Relaxed structures from a DFT study of interstitial Pd in MoTe2 (P63/mmc)

They can include metastable forms and reference structures, such as a clean host or a free molecule. Learned potentials proposed many of the starting structures, and made any amorphous part.

A periodic cell (Mo18PdTe36, charge +2), relaxed in r2SCAN+rVV10 with forces of up to 0.21 eV/Å left:
55
Lattice="10.6266 0 0 5.3133 9.2029 0 0 0 14.1809" pbc="T T T"
Pd 3.537 2.043 0.539
Te 12.405 7.165 1.74
Te 1.629 0.945 1.786
Te 5.453 0.954 1.78
Te 8.855 1.029 1.754
Te 7.096 4.102 1.758
Te 10.63 4.102 1.756
Te 3.549 4.246 1.785
Te 5.314 7.159 1.754
Te 8.861 7.16 1.751
Mo 3.53 2.034 3.455
Mo 7.113 2.063 3.55
Mo 8.859 5.117 3.531
Mo 12.369 5.138 3.548
Mo 10.632 8.138 3.545
Mo 14.159 8.174 3.545
Mo 10.581 2.058 3.553
Mo 5.34 5.125 3.55
Mo 7.075 8.132 3.55
Te 1.786 1.028 5.3
Te 5.294 1.03 5.293
Te 3.541 4.064 5.296
Te 8.85 1.015 5.364
Te 7.108 4.104 5.354
Te 10.618 4.103 5.354
Te 8.863 7.146 5.354
Te 5.305 7.154 5.363
Te 12.405 7.161 5.367
Te 7.104 2.058 8.83
Te 10.605 2.052 8.829
Te 5.336 5.123 8.829
Te 12.374 5.125 8.825
Te 7.079 8.158 8.828
Te 10.626 8.156 8.826
Te 3.543 2.045 8.869
Te 8.858 5.115 8.893
Te 14.166 8.177 8.881
Mo 1.709 0.988 10.62
Mo 5.387 0.982 10.62
Mo 3.543 4.176 10.618
Mo 8.859 1.053 10.657
Mo 7.067 4.081 10.666
Mo 10.661 4.076 10.664
Mo 5.341 7.144 10.656
Mo 12.374 7.143 10.654
Mo 8.858 7.197 10.665
Te 3.542 2.044 12.227
Te 7.08 2.027 12.448
Te 10.625 2.025 12.447
Te 5.298 5.113 12.449
Te 8.857 5.11 12.422
Te 7.067 8.186 12.447
Te 14.163 8.172 12.417
Te 12.404 5.115 12.452
Te 10.635 8.179 12.451

A periodic cell (Mo18PdTe36), relaxed in r2SCAN+rVV10:
55
Lattice="10.6266 0 0 5.3133 9.2029 0 0 0 14.1809" pbc="T T T"
Pd 3.521 2.028 0.555
Te 1.6 0.928 1.807
Te 5.474 0.952 1.803
Te 8.852 1.031 1.819
Te 7.101 4.101 1.817
Te 10.624 4.095 1.815
Te 3.558 4.262 1.8
Te 5.316 7.153 1.819
Te 8.857 7.157 1.814
Te 12.398 7.158 1.812
Mo 3.532 2.038 3.494
Mo 7.112 2.069 3.631
Mo 10.587 2.062 3.632
Mo 5.345 5.122 3.629
Mo 8.862 5.118 3.612
Mo 12.373 5.128 3.619
Mo 7.078 8.137 3.63
Mo 10.629 8.148 3.619
Mo 14.162 8.176 3.611
Te 5.277 1.044 5.346
Te 3.542 4.048 5.346
Te 1.803 1.041 5.35
Te 8.851 1.016 5.423
Te 7.104 4.104 5.424
Te 10.625 4.099 5.419
Te 5.305 7.156 5.421
Te 8.862 7.156 5.418
Te 12.402 7.159 5.419
Te 3.543 2.045 8.806
Te 7.094 2.049 8.771
Te 10.614 2.047 8.77
Te 5.323 5.117 8.77
Te 8.857 5.114 8.818
Te 12.388 5.12 8.77
Te 7.079 8.167 8.77
Te 10.628 8.168 8.77
Te 14.167 8.178 8.816
Mo 1.723 0.994 10.557
Mo 5.367 0.992 10.562
Mo 8.857 1.049 10.587
Mo 7.069 4.081 10.586
Mo 10.653 4.079 10.587
Mo 3.543 4.154 10.562
Mo 5.337 7.146 10.586
Mo 12.377 7.146 10.585
Mo 8.858 7.189 10.587
Te 3.539 2.043 12.224
Te 7.081 2.04 12.39
Te 10.629 2.037 12.389
Te 5.31 5.111 12.39
Te 8.857 5.112 12.368
Te 12.399 5.114 12.393
Te 7.079 8.184 12.389
Te 10.63 8.179 12.393
Te 14.167 8.177 12.366

A periodic cell (Mo18PdTe36, charge +1, atomic moments summing to 0.9 μB), relaxed in r2SCAN+rVV10 with forces of up to 0.14 eV/Å left:
55
Lattice="10.6266 0 0 5.3133 9.2029 0 0 0 14.1809" pbc="T T T"
Pd 3.529 2.036 0.551
Te 1.616 0.937 1.8
Te 5.463 0.953 1.796
Te 8.855 1.029 1.795
Te 7.098 4.101 1.798
Te 10.625 4.099 1.793
Te 3.553 4.255 1.794
Te 5.314 7.157 1.793
Te 8.859 7.158 1.793
Te 12.403 7.162 1.786
Mo 3.532 2.036 3.471
Mo 7.11 2.064 3.598
Mo 10.586 2.061 3.599
Mo 5.339 5.123 3.596
Mo 8.86 5.116 3.581
Mo 12.371 5.129 3.589
Mo 7.076 8.136 3.597
Mo 10.629 8.145 3.589
Mo 14.162 8.175 3.585
Te 1.8 1.039 5.329
Te 5.282 1.039 5.325
Te 3.542 4.052 5.326
Te 8.852 1.016 5.399
Te 7.105 4.103 5.395
Te 10.624 4.101 5.394
Te 5.305 7.155 5.399
Te 8.863 7.153 5.394
Te 12.404 7.159 5.398
Te 3.543 2.044 8.843
Te 10.611 2.047 8.787
Te 7.098 2.053 8.788
Te 5.328 5.118 8.788
Te 12.383 5.121 8.786
Te 7.078 8.162 8.787
Te 10.628 8.162 8.787
Te 8.857 5.114 8.858
Te 14.168 8.177 8.851
Mo 1.709 0.986 10.585
Mo 5.385 0.983 10.588
Mo 8.858 1.065 10.615
Mo 7.058 4.075 10.618
Mo 10.668 4.07 10.616
Mo 3.543 4.174 10.588
Mo 5.35 7.138 10.615
Mo 12.367 7.14 10.611
Mo 8.858 7.207 10.617
Te 3.539 2.043 12.223
Te 7.079 2.036 12.417
Te 10.627 2.032 12.416
Te 5.305 5.111 12.418
Te 8.856 5.113 12.375
Te 12.399 5.116 12.418
Te 7.072 8.186 12.417
Te 10.632 8.179 12.418
Te 14.163 8.175 12.373

A periodic cell (Mo38PdTe76, charge +2), relaxed in r2SCAN+rVV10:
115
Lattice="-12.3977 -9.2029 0 -14.1688 6.1353 0 -7.0844 0 -14.1809" pbc="T T T"
Pd -30.104 -1.026 -13.626
Te -17.86 -8.264 -12.376
Te -26.532 -5.156 -12.399
Te -23.028 -5.112 -12.392
Te -19.504 -5.1 -12.405
Te -15.944 -4.943 -12.376
Te -28.185 -2.135 -12.374
Te -24.743 -2.057 -12.4
Te -21.248 -2.041 -12.39
Te -17.732 -1.997 -12.4
Te -14.148 -1.997 -12.403
Te -10.629 -2.045 -12.397
Te -26.55 1.027 -12.408
Te -23.021 1.007 -12.394
Te -19.49 1.021 -12.393
Te -15.936 1.022 -12.394
Te -12.398 1.026 -12.398
Te -8.911 1.021 -12.403
Te -21.288 4.045 -12.404
Te -17.709 4.067 -12.408
Mo -15.938 -7.158 -10.71
Mo -19.536 -7.142 -10.613
Mo -28.327 -4.146 -10.61
Mo -24.796 -4.092 -10.592
Mo -21.255 -4.087 -10.596
Mo -17.752 -4.054 -10.61
Mo -14.129 -4.053 -10.616
Mo -26.515 -1.01 -10.609
Mo -23.015 -1.028 -10.586
Mo -19.487 -1.012 -10.587
Mo -15.939 -1.022 -10.599
Mo -12.391 -1.009 -10.595
Mo -8.859 -1.022 -10.605
Mo -24.794 2.041 -10.608
Mo -21.263 2.033 -10.593
Mo -17.715 2.043 -10.603
Mo -14.164 2.032 -10.589
Mo -10.642 2.047 -10.59
Mo -19.497 5.059 -10.617
Te -17.7 -8.175 -8.873
Te -15.939 -5.125 -8.871
Te -28.352 -2.041 -8.869
Te -23.027 -5.108 -8.797
Te -19.491 -5.11 -8.797
Te -12.392 -5.106 -8.802
Te -24.788 -2.048 -8.787
Te -21.252 -2.046 -8.789
Te -17.713 -2.036 -8.792
Te -14.163 -2.035 -8.795
Te -10.623 -2.047 -8.804
Te -23.031 1.022 -8.794
Te -19.484 1.027 -8.794
Te -15.948 1.019 -8.798
Te -12.399 1.02 -8.785
Te -8.869 1.021 -8.795
Te -21.264 4.085 -8.798
Te -17.716 4.08 -8.799
Te -14.168 4.077 -8.791
Te -12.431 -7.156 -5.359
Te -24.81 -4.123 -5.356
Te -21.247 -4.124 -5.361
Te -10.647 -4.069 -5.357
Te -19.454 -1.019 -5.359
Te -21.233 2.065 -5.357
Te -19.479 -7.17 -5.332
Te -15.947 -7.163 -5.331
Te -17.704 -4.098 -5.332
Te -14.169 -4.092 -5.328
Te -23.028 -1.025 -5.334
Te -15.929 -1.027 -5.33
Te -12.398 -1.019 -5.327
Te -8.854 -1.021 -5.322
Te -5.309 -1.019 -5.327
Te -17.709 2.044 -5.319
Te -14.176 2.035 -5.325
Te -10.63 2.038 -5.321
Te -15.948 5.108 -5.323
Mo -8.857 -5.045 -3.572
Mo -24.861 -2.083 -3.572
Mo -21.195 -2.085 -3.576
Mo -14.178 -8.175 -3.53
Mo -23.028 -5.107 -3.536
Mo -19.484 -5.125 -3.54
Mo -15.939 -5.12 -3.533
Mo -12.391 -5.119 -3.537
Mo -17.705 -2.046 -3.539
Mo -14.165 -2.047 -3.53
Mo -10.635 -2.045 -3.53
Mo -7.076 -2.044 -3.529
Mo -19.493 1.015 -3.534
Mo -15.941 1.012 -3.525
Mo -12.406 1.02 -3.524
Mo -8.854 1.023 -3.527
Mo -5.314 1.022 -3.527
Mo -17.717 4.091 -3.522
Mo -14.172 4.079 -3.528
Te -23.025 -1.026 -1.951
Te -15.948 -7.155 -1.73
Te -12.406 -7.165 -1.745
Te -24.808 -4.094 -1.744
Te -21.242 -4.096 -1.749
Te -17.711 -4.095 -1.743
Te -14.167 -4.096 -1.74
Te -10.625 -4.084 -1.744
Te -7.09 -4.085 -1.744
Te -19.476 -1.038 -1.75
Te -15.939 -1.032 -1.732
Te -12.403 -1.023 -1.728
Te -8.858 -1.022 -1.737
Te -5.315 -1.018 -1.728
Te -17.719 2.037 -1.738
Te -14.177 2.04 -1.728
Te -10.631 2.049 -1.737
Te -7.085 2.044 -1.732
Te -15.944 5.113 -1.735

A periodic cell (Mo38PdTe76, charge +1, atomic moments summing to 0.9 μB), relaxed in r2SCAN+rVV10:
115
Lattice="-12.3977 -9.2029 0 -14.1688 6.1353 0 -7.0844 0 -14.1809" pbc="T T T"
Pd -30.106 -1.028 -13.614
Te -17.869 -8.269 -12.37
Te -26.54 -5.151 -12.381
Te -23.027 -5.112 -12.373
Te -19.499 -5.101 -12.386
Te -15.94 -4.933 -12.37
Te -28.176 -2.138 -12.369
Te -24.749 -2.051 -12.38
Te -21.247 -2.039 -12.373
Te -17.729 -2.005 -12.381
Te -14.148 -2.004 -12.383
Te -10.627 -2.044 -12.376
Te -26.549 1.029 -12.389
Te -23.021 1.012 -12.376
Te -19.489 1.024 -12.375
Te -15.938 1.022 -12.376
Te -12.397 1.025 -12.381
Te -8.902 1.022 -12.382
Te -21.282 4.054 -12.383
Te -17.711 4.072 -12.389
Mo -15.937 -7.157 -10.696
Mo -19.533 -7.139 -10.584
Mo -28.329 -4.144 -10.584
Mo -24.796 -4.091 -10.576
Mo -21.252 -4.087 -10.579
Mo -17.75 -4.055 -10.583
Mo -14.125 -4.055 -10.587
Mo -26.513 -1.005 -10.582
Mo -23.012 -1.026 -10.569
Mo -19.483 -1.011 -10.571
Mo -15.938 -1.022 -10.58
Mo -12.391 -1.009 -10.575
Mo -8.856 -1.02 -10.583
Mo -24.792 2.042 -10.584
Mo -21.262 2.037 -10.573
Mo -17.713 2.046 -10.583
Mo -14.161 2.033 -10.573
Mo -10.64 2.045 -10.571
Mo -19.492 5.061 -10.587
Te -17.692 -8.169 -8.854
Te -15.937 -5.133 -8.854
Te -28.356 -2.036 -8.853
Te -23.025 -5.109 -8.782
Te -19.489 -5.108 -8.775
Te -12.388 -5.106 -8.777
Te -24.784 -2.049 -8.77
Te -21.248 -2.045 -8.774
Te -17.711 -2.034 -8.773
Te -14.163 -2.033 -8.776
Te -10.623 -2.045 -8.786
Te -23.027 1.022 -8.774
Te -19.482 1.029 -8.778
Te -15.945 1.02 -8.783
Te -12.399 1.022 -8.768
Te -8.868 1.022 -8.773
Te -21.263 4.086 -8.776
Te -17.713 4.081 -8.776
Te -14.165 4.078 -8.774
Te -12.431 -7.154 -5.366
Te -24.808 -4.12 -5.364
Te -21.244 -4.12 -5.367
Te -10.647 -4.067 -5.363
Te -19.453 -1.017 -5.365
Te -21.233 2.067 -5.365
Te -19.478 -7.167 -5.334
Te -15.948 -7.158 -5.334
Te -17.704 -4.095 -5.334
Te -14.174 -4.088 -5.332
Te -23.026 -1.022 -5.347
Te -15.929 -1.024 -5.332
Te -12.399 -1.017 -5.33
Te -8.854 -1.018 -5.328
Te -5.309 -1.016 -5.333
Te -17.706 2.046 -5.327
Te -14.174 2.037 -5.331
Te -10.628 2.039 -5.329
Te -15.947 5.111 -5.332
Mo -8.856 -5.05 -3.585
Mo -24.852 -2.077 -3.587
Mo -21.2 -2.078 -3.588
Mo -14.177 -8.175 -3.539
Mo -23.025 -5.105 -3.549
Mo -19.484 -5.121 -3.544
Mo -15.94 -5.117 -3.535
Mo -12.392 -5.117 -3.549
Mo -17.705 -2.042 -3.543
Mo -14.165 -2.045 -3.532
Mo -10.633 -2.043 -3.537
Mo -7.076 -2.043 -3.539
Mo -19.491 1.017 -3.547
Mo -15.94 1.016 -3.53
Mo -12.403 1.024 -3.53
Mo -8.854 1.025 -3.532
Mo -5.313 1.023 -3.531
Mo -17.716 4.092 -3.532
Mo -14.171 4.082 -3.539
Te -23.024 -1.024 -1.94
Te -12.399 -7.164 -1.756
Te -24.802 -4.088 -1.756
Te -21.246 -4.089 -1.757
Te -10.621 -4.088 -1.753
Te -7.09 -4.088 -1.752
Te -19.481 -1.033 -1.757
Te -15.943 -7.156 -1.733
Te -17.711 -4.091 -1.745
Te -14.162 -4.096 -1.742
Te -15.939 -1.028 -1.735
Te -12.398 -1.02 -1.733
Te -8.855 -1.023 -1.741
Te -5.314 -1.021 -1.733
Te -17.719 2.04 -1.742
Te -14.174 2.045 -1.733
Te -7.083 2.046 -1.735
Te -10.628 2.055 -1.742
Te -15.941 5.114 -1.741

A periodic cell (Mo38PdTe76), relaxed in r2SCAN+rVV10:
115
Lattice="-12.3977 -9.2029 0 -14.1688 6.1353 0 -7.0844 0 -14.1809" pbc="T T T"
Pd -30.099 -1.024 -13.613
Te -17.881 -8.277 -12.401
Te -26.552 -5.144 -12.385
Te -23.027 -5.11 -12.373
Te -19.495 -5.104 -12.395
Te -15.94 -4.916 -12.397
Te -28.158 -2.144 -12.397
Te -24.757 -2.044 -12.384
Te -21.246 -2.04 -12.377
Te -17.73 -2.018 -12.384
Te -14.149 -2.015 -12.386
Te -10.624 -2.042 -12.376
Te -26.551 1.03 -12.395
Te -23.025 1.015 -12.379
Te -19.489 1.026 -12.379
Te -15.94 1.02 -12.378
Te -12.398 1.025 -12.39
Te -8.889 1.028 -12.385
Te -21.27 4.062 -12.387
Te -17.711 4.076 -12.4
Mo -15.937 -7.158 -10.713
Mo -19.531 -7.132 -10.582
Mo -28.337 -4.148 -10.583
Mo -24.802 -4.087 -10.583
Mo -21.246 -4.088 -10.584
Mo -17.757 -4.061 -10.58
Mo -14.121 -4.059 -10.582
Mo -26.512 -0.997 -10.579
Mo -23.012 -1.026 -10.575
Mo -19.481 -1.011 -10.577
Mo -15.94 -1.03 -10.587
Mo -12.395 -1.006 -10.581
Mo -8.849 -1.015 -10.587
Mo -24.795 2.04 -10.584
Mo -21.264 2.041 -10.578
Mo -17.715 2.05 -10.588
Mo -14.157 2.032 -10.581
Mo -10.642 2.039 -10.579
Mo -19.483 5.058 -10.584
Te -17.681 -8.164 -8.866
Te -15.938 -5.145 -8.863
Te -28.364 -2.03 -8.865
Te -23.025 -5.11 -8.794
Te -19.489 -5.111 -8.773
Te -12.388 -5.105 -8.774
Te -24.784 -2.047 -8.774
Te -21.246 -2.046 -8.781
Te -17.71 -2.036 -8.778
Te -14.164 -2.034 -8.781
Te -10.622 -2.041 -8.794
Te -23.026 1.022 -8.779
Te -19.482 1.031 -8.785
Te -15.943 1.02 -8.794
Te -12.399 1.023 -8.773
Te -8.865 1.025 -8.777
Te -21.26 4.089 -8.78
Te -17.712 4.081 -8.775
Te -14.168 4.077 -8.781
Te -12.435 -7.158 -5.369
Te -24.808 -4.127 -5.367
Te -21.242 -4.126 -5.369
Te -10.648 -4.07 -5.364
Te -23.025 -1.025 -5.354
Te -19.451 -1.02 -5.368
Te -21.232 2.065 -5.367
Te -19.475 -7.174 -5.33
Te -15.951 -7.16 -5.327
Te -17.705 -4.097 -5.327
Te -14.179 -4.089 -5.325
Te -15.929 -1.026 -5.325
Te -12.401 -1.023 -5.324
Te -8.853 -1.024 -5.322
Te -5.308 -1.017 -5.328
Te -17.704 2.042 -5.322
Te -14.175 2.029 -5.325
Te -10.628 2.03 -5.325
Te -15.948 5.108 -5.328
Mo -23.025 -5.106 -3.553
Mo -12.389 -5.123 -3.552
Mo -8.855 -5.053 -3.592
Mo -24.853 -2.082 -3.597
Mo -21.198 -2.081 -3.596
Mo -14.177 -8.175 -3.537
Mo -19.486 -5.126 -3.541
Mo -15.941 -5.121 -3.527
Mo -7.072 -2.051 -3.537
Mo -17.707 -2.041 -3.538
Mo -14.165 -2.047 -3.524
Mo -10.634 -2.05 -3.534
Mo -19.494 1.011 -3.55
Mo -15.938 1.013 -3.523
Mo -12.403 1.019 -3.525
Mo -8.85 1.021 -3.528
Mo -5.312 1.019 -3.522
Mo -17.716 4.089 -3.528
Mo -14.167 4.078 -3.54
Te -23.025 -1.03 -1.938
Te -12.391 -7.169 -1.757
Te -24.798 -4.087 -1.758
Te -21.251 -4.088 -1.759
Te -10.619 -4.1 -1.752
Te -7.092 -4.1 -1.752
Te -19.489 -1.035 -1.755
Te -15.939 -7.16 -1.726
Te -17.716 -4.092 -1.74
Te -14.157 -4.104 -1.739
Te -15.94 -1.032 -1.726
Te -12.394 -1.027 -1.726
Te -8.853 -1.031 -1.739
Te -5.314 -1.028 -1.726
Te -17.724 2.035 -1.74
Te -14.171 2.045 -1.727
Te -7.084 2.044 -1.728
Te -10.625 2.055 -1.741
Te -15.937 5.112 -1.741

A periodic cell (Mo18PdTe36), relaxed in r2SCAN+rVV10:
55
Lattice="10.6266 0 0 5.3133 9.2029 0 0 0 14.1809" pbc="T T T"
Te 1.792 1.011 1.681
Te 5.339 1.008 1.666
Te 8.893 1.011 1.68
Te 3.563 4.085 1.668
Te 7.114 4.083 1.666
Te 10.65 4.077 1.667
Te 8.875 7.149 1.671
Te 5.343 7.162 1.678
Te 12.431 7.152 1.665
Mo 10.649 8.152 3.449
Mo 3.563 2.031 3.456
Mo 7.109 2.03 3.453
Mo 10.653 2.038 3.479
Mo 5.337 5.108 3.453
Mo 8.888 5.103 3.454
Mo 12.403 5.108 3.451
Mo 7.11 8.17 3.48
Mo 14.191 8.166 3.475
Te 5.343 1.006 5.24
Te 3.565 4.09 5.24
Te 7.112 4.082 5.242
Te 1.809 1.022 5.274
Te 8.874 1.02 5.269
Te 10.654 4.09 5.265
Te 5.34 7.141 5.271
Te 8.889 7.146 5.262
Te 12.42 7.148 5.261
Pd 5.345 3.05 7.066
Te 3.551 2.029 8.886
Te 7.098 2.02 8.892
Te 10.636 2.023 8.867
Te 5.318 5.104 8.889
Te 8.853 5.091 8.857
Te 12.413 5.094 8.861
Te 7.085 8.169 8.868
Te 10.635 8.173 8.86
Te 14.182 8.167 8.869
Mo 1.774 1.007 10.677
Mo 5.325 1.003 10.679
Mo 8.886 1.003 10.682
Mo 3.552 4.08 10.677
Mo 7.099 4.08 10.676
Mo 10.636 4.074 10.653
Mo 8.865 7.144 10.652
Mo 12.411 7.147 10.657
Mo 5.327 7.161 10.682
Te 3.548 2.027 12.465
Te 7.101 2.024 12.464
Te 10.641 2.033 12.464
Te 5.323 5.101 12.465
Te 8.871 5.1 12.451
Te 12.398 5.098 12.451
Te 7.101 8.164 12.462
Te 10.633 8.15 12.454
Te 14.172 8.16 12.467

A periodic cell (Mo18PdTe36, charge +2), relaxed in HSE06:
55
Lattice="10.6266 0 0 5.3133 9.2029 0 0 0 14.1809" pbc="T T T"
Pd 3.539 2.045 0.534
Te 1.642 0.95 1.808
Te 5.441 0.956 1.806
Te 8.855 1.026 1.776
Te 7.094 4.098 1.778
Te 10.628 4.098 1.777
Te 3.547 4.236 1.809
Te 5.314 7.158 1.776
Te 8.861 7.159 1.775
Te 12.405 7.163 1.764
Mo 3.532 2.036 3.452
Mo 7.109 2.057 3.549
Mo 5.336 5.126 3.549
Mo 8.857 5.115 3.532
Mo 12.372 5.137 3.548
Mo 10.636 8.144 3.547
Mo 14.162 8.175 3.545
Mo 10.587 2.053 3.55
Mo 7.073 8.141 3.55
Te 1.787 1.031 5.281
Te 5.292 1.032 5.277
Te 8.85 1.017 5.338
Te 3.54 4.066 5.277
Te 7.103 4.101 5.33
Te 10.618 4.101 5.329
Te 8.861 7.148 5.329
Te 5.306 7.156 5.338
Te 12.404 7.161 5.342
Te 12.379 5.122 8.848
Te 10.628 8.158 8.849
Te 3.543 2.044 8.888
Te 10.609 2.05 8.851
Te 7.103 2.055 8.853
Te 5.334 5.121 8.852
Te 8.858 5.114 8.919
Te 7.08 8.161 8.851
Te 14.167 8.177 8.908
Mo 1.71 0.988 10.622
Mo 5.384 0.984 10.622
Mo 3.543 4.172 10.62
Mo 8.858 1.058 10.656
Mo 7.061 4.077 10.664
Mo 10.664 4.072 10.661
Mo 5.345 7.141 10.655
Mo 12.369 7.141 10.652
Mo 8.857 7.202 10.661
Te 3.542 2.045 12.208
Te 7.081 2.031 12.428
Te 10.625 2.029 12.427
Te 5.3 5.116 12.429
Te 8.857 5.113 12.396
Te 12.404 5.118 12.43
Te 7.069 8.186 12.427
Te 10.635 8.181 12.43
Te 14.164 8.175 12.392

A periodic cell (Mo18PdTe36, charge +1, net moment 1 μB), relaxed in HSE06:
55
Lattice="10.6266 0 0 5.3133 9.2029 0 0 0 14.1809" pbc="T T T"
Pd 3.53 2.037 0.545
Te 1.625 0.942 1.828
Te 5.453 0.955 1.823
Te 8.854 1.026 1.816
Te 7.096 4.099 1.819
Te 10.624 4.097 1.816
Te 3.551 4.245 1.823
Te 5.313 7.157 1.815
Te 8.859 7.157 1.815
Te 12.404 7.162 1.808
Mo 3.533 2.037 3.471
Mo 7.109 2.059 3.599
Mo 10.588 2.057 3.599
Mo 5.337 5.126 3.597
Mo 8.859 5.115 3.583
Mo 12.373 5.132 3.591
Mo 7.074 8.141 3.598
Mo 10.633 8.148 3.591
Mo 14.164 8.176 3.588
Te 1.799 1.038 5.31
Te 5.281 1.039 5.306
Te 3.54 4.053 5.306
Te 8.851 1.016 5.378
Te 7.102 4.101 5.372
Te 10.623 4.101 5.371
Te 5.306 7.156 5.378
Te 8.862 7.153 5.37
Te 12.403 7.16 5.377
Te 10.612 2.047 8.812
Te 7.098 2.051 8.814
Te 5.328 5.118 8.813
Te 12.384 5.12 8.81
Te 7.079 8.164 8.812
Te 10.629 8.163 8.81
Te 3.543 2.044 8.862
Te 8.857 5.113 8.88
Te 14.168 8.177 8.874
Mo 1.711 0.988 10.583
Mo 5.381 0.984 10.585
Mo 8.858 1.064 10.612
Mo 7.055 4.074 10.615
Mo 10.668 4.07 10.613
Mo 3.543 4.17 10.585
Mo 5.35 7.138 10.611
Mo 12.365 7.138 10.608
Mo 8.858 7.206 10.613
Te 3.54 2.044 12.203
Te 14.165 8.177 12.35
Te 7.081 2.037 12.393
Te 10.628 2.034 12.392
Te 5.306 5.114 12.393
Te 8.857 5.114 12.352
Te 12.401 5.117 12.395
Te 7.074 8.186 12.392
Te 10.634 8.18 12.394

A periodic cell (Mo18PdTe36), relaxed in HSE06:
55
Lattice="10.6266 0 0 5.3133 9.2029 0 0 0 14.1809" pbc="T T T"
Pd 3.521 2.027 0.554
Te 1.604 0.93 1.829
Te 5.467 0.954 1.825
Te 8.852 1.03 1.844
Te 7.1 4.1 1.844
Te 10.623 4.095 1.842
Te 3.556 4.255 1.822
Te 5.315 7.153 1.844
Te 8.857 7.156 1.841
Te 12.4 7.159 1.839
Mo 3.531 2.037 3.486
Mo 7.11 2.066 3.63
Mo 10.588 2.06 3.631
Mo 5.342 5.122 3.628
Mo 8.86 5.117 3.614
Mo 12.374 5.128 3.618
Mo 7.076 8.14 3.63
Mo 10.63 8.149 3.619
Mo 14.163 8.176 3.615
Te 1.806 1.043 5.327
Te 5.275 1.045 5.322
Te 3.542 4.045 5.322
Te 8.851 1.017 5.404
Te 7.104 4.103 5.4
Te 10.625 4.1 5.396
Te 5.306 7.155 5.402
Te 8.862 7.156 5.396
Te 12.401 7.159 5.399
Te 3.543 2.045 8.829
Te 10.612 2.047 8.793
Te 7.096 2.05 8.795
Te 5.325 5.119 8.794
Te 8.857 5.114 8.844
Te 12.386 5.121 8.792
Te 7.079 8.165 8.793
Te 10.629 8.165 8.792
Te 14.167 8.178 8.841
Mo 1.726 0.996 10.558
Mo 5.366 0.994 10.561
Mo 8.858 1.052 10.587
Mo 7.067 4.081 10.586
Mo 10.656 4.077 10.586
Mo 3.544 4.153 10.562
Mo 5.34 7.146 10.586
Mo 12.375 7.145 10.584
Mo 8.859 7.192 10.587
Te 3.54 2.043 12.214
Te 8.857 5.113 12.338
Te 14.166 8.177 12.336
Te 7.08 2.039 12.363
Te 10.631 2.035 12.363
Te 5.309 5.111 12.364
Te 12.401 5.114 12.365
Te 7.079 8.186 12.364
Te 10.631 8.181 12.366

A periodic cell (Mo18PdTe36, charge +2), relaxed in DD-RSH-CAM:
55
Lattice="10.6266 0 0 5.3133 9.2029 0 0 0 14.1809" pbc="T T T"
Pd 3.539 2.045 0.53
Te 1.639 0.949 1.807
Te 5.444 0.956 1.804
Te 8.855 1.027 1.772
Te 7.095 4.099 1.775
Te 10.628 4.099 1.774
Te 3.547 4.24 1.807
Te 5.314 7.159 1.772
Te 8.861 7.159 1.771
Te 12.405 7.164 1.76
Mo 3.532 2.036 3.452
Mo 7.111 2.059 3.55
Mo 5.338 5.126 3.55
Mo 8.858 5.116 3.532
Mo 12.371 5.138 3.548
Mo 10.635 8.142 3.547
Mo 14.161 8.175 3.545
Mo 10.585 2.054 3.551
Mo 7.074 8.139 3.55
Te 1.786 1.031 5.284
Te 5.293 1.031 5.279
Te 8.851 1.016 5.344
Te 3.54 4.066 5.281
Te 7.104 4.102 5.335
Te 10.618 4.101 5.334
Te 8.861 7.147 5.334
Te 5.306 7.155 5.344
Te 12.404 7.161 5.348
Te 10.608 2.05 8.846
Te 7.104 2.056 8.848
Te 5.334 5.122 8.847
Te 12.378 5.123 8.842
Te 7.08 8.16 8.845
Te 10.628 8.157 8.843
Te 3.543 2.044 8.884
Te 8.858 5.114 8.915
Te 14.167 8.177 8.904
Mo 1.708 0.987 10.621
Mo 5.386 0.982 10.621
Mo 3.543 4.175 10.619
Mo 8.858 1.058 10.657
Mo 7.061 4.078 10.666
Mo 10.664 4.072 10.662
Mo 5.345 7.142 10.656
Mo 12.369 7.141 10.653
Mo 8.857 7.202 10.663
Te 3.542 2.044 12.203
Te 7.08 2.03 12.432
Te 10.625 2.028 12.431
Te 5.3 5.115 12.433
Te 8.857 5.112 12.4
Te 12.403 5.117 12.434
Te 7.068 8.185 12.431
Te 10.635 8.18 12.434
Te 14.163 8.174 12.396

A periodic cell (Mo18PdTe36, charge +1, net moment 1 μB), relaxed in DD-RSH-CAM with forces of up to 0.14 eV/Å left:
55
Lattice="10.6266 0 0 5.3133 9.2029 0 0 0 14.1809" pbc="T T T"
Pd 3.529 2.036 0.551
Te 1.615 0.937 1.818
Te 5.463 0.953 1.813
Te 8.854 1.029 1.812
Te 7.098 4.101 1.815
Te 10.625 4.099 1.811
Te 3.552 4.254 1.812
Te 5.313 7.157 1.811
Te 8.859 7.157 1.811
Te 12.402 7.162 1.804
Mo 3.532 2.036 3.471
Mo 7.11 2.064 3.598
Mo 10.586 2.061 3.599
Mo 5.34 5.123 3.596
Mo 8.86 5.116 3.581
Mo 12.372 5.13 3.589
Mo 7.076 8.137 3.597
Mo 10.629 8.146 3.589
Mo 14.162 8.175 3.585
Te 1.8 1.038 5.311
Te 5.281 1.039 5.307
Te 3.541 4.051 5.308
Te 8.851 1.016 5.381
Te 7.104 4.103 5.378
Te 10.623 4.101 5.376
Te 5.305 7.155 5.381
Te 8.862 7.152 5.376
Te 12.403 7.159 5.38
Te 10.611 2.047 8.805
Te 7.099 2.053 8.806
Te 5.329 5.119 8.806
Te 12.383 5.121 8.804
Te 7.079 8.163 8.805
Te 10.629 8.162 8.805
Te 3.543 2.044 8.861
Te 8.858 5.114 8.876
Te 14.169 8.178 8.869
Mo 1.708 0.986 10.585
Mo 5.384 0.982 10.588
Mo 8.857 1.064 10.615
Mo 7.057 4.075 10.618
Mo 10.667 4.07 10.617
Mo 3.543 4.174 10.588
Mo 5.349 7.138 10.615
Mo 12.366 7.139 10.611
Mo 8.857 7.207 10.617
Te 3.54 2.043 12.205
Te 7.08 2.037 12.399
Te 10.628 2.032 12.398
Te 5.306 5.112 12.4
Te 8.857 5.113 12.357
Te 12.4 5.117 12.4
Te 7.073 8.186 12.399
Te 10.633 8.18 12.401
Te 14.164 8.175 12.355
